Calculated properties

At the r²SCAN+rVV10 level, WMo2O8 [P-3m1] (+1.5% biaxial strain in the (0001) plane) shows a cell volume per atom of 15.0 Å³ per atom.
At the EAM (force field) level, Ta2PtCu3 [R-3m] shows a cell volume per atom of 14.0 Å³ per atom.
According to DFT-HSE06, Pb3GeSSe3 [Cm] has a cell volume per atom of 27.5 Å³ per atom.
At the DFT (LDA) level, hexagonal YPdP [P63/mmc, hexagonal] shows a cell volume per atom of 17.8 Å³ per atom.
According to DFT (LDA), tetragonal CdSb2 [I4122, tetragonal] ((110)-plane biaxial strain: +0.75%) has a cell volume per atom of 30.3 Å³ per atom.
According to DFT-r2SCAN, tetragonal AgIn3Ga2S4Se4 [P-4, tetragonal] has a cell volume per atom of 25.8 Å³ per atom.
At the DFT-PBEsol level, orthorhombic SrPbHf2O6 [Imm2, orthorhombic] shows a cell volume per atom of 13.6 Å³ per atom.
At the DFT-r2SCAN level, GaAl2P3 [P3m1] (-3.6% biaxial strain in the (0001) plane) shows a cell volume per atom of 19.3 Å³ per atom.
At the PET-OMat-S (machine-learned potential) level, orthorhombic Mg2La3In [Cmmm, orthorhombic] shows a cell volume per atom of 31.1 Å³ per atom.
According to PET-MAD-S 1.6 (machine-learned potential), orthorhombic Ta2O5 [Pmmn, orthorhombic] (under uniaxial strain of +1% in the [001] direction) has a cell volume per atom of 13.9 Å³ per atom. In experiments on unstrained Ta2O5 (Pmmm), the volume is 12.73 Å³/atom (diffraction).
At the DFT (LDA) level, SnGe3O4 [P1] shows a cell volume per atom of 15.4 Å³ per atom.
According to DFT-r2SCAN, cubic TiV3C4 [Pm-3m, cubic] has a cell volume per atom of 9.2 Å³ per atom.
According to r²SCAN+rVV10, rhombohedral ZrTe2 [R-3m, rhombohedral] ((0001)-plane biaxial strain: -0.5%) has a cell volume per atom of 32.0 Å³ per atom.
At the DFT (LDA) level, hexagonal Sc3Pd2Zn3Si [P-62m, hexagonal] shows a cell volume per atom of 16.1 Å³ per atom.
At the DFT-r2SCAN level, cubic TiRu4Pt [F-43m, cubic] shows a cell volume per atom of 14.9 Å³ per atom.
At the GFN1-xTB (tight binding) level, orthorhombic GeSi5 [Imm2, orthorhombic] shows a cell volume per atom of 22.4 Å³ per atom.
At the DFT-PBEsol level, tetragonal BeCdGe2P4 [I-4, tetragonal] shows a cell volume per atom of 19.6 Å³ per atom.
According to DFT-HSE06, GaAlN2 [P4/mmm] (at 6 GPa) has a cell volume per atom of 8.6 Å³ per atom.
At the BEEF-vdW level, tetragonal GeS2 [I-42d, tetragonal] (at a pressure of 2 GPa) shows a cell volume per atom of 23.3 Å³ per atom. When GeS2 (I-42d) at ambient pressure is measured, the volume is 22.88 Å³/atom (diffraction).
At the revTPSS level, tetragonal Ti3Ir2Pt [P4/mmm, tetragonal] shows a cell volume per atom of 14.8 Å³ per atom.
At the DFT-r2SCAN level, monoclinic MgZnSi2As4 [Pc, monoclinic] shows a cell volume per atom of 22.5 Å³ per atom.
According to DFT-r2SCAN, tetragonal ZrTaGa [P4/nmm, tetragonal] has a cell volume per atom of 19.0 Å³ per atom.
At the DFT (LDA) level, CsAlTe2 [C2/c] shows a cell volume per atom of 37.8 Å³ per atom.
At the DFT-r2SCAN level, orthorhombic Ti4NiPd [Cmmm, orthorhombic] shows a cell volume per atom of 15.2 Å³ per atom.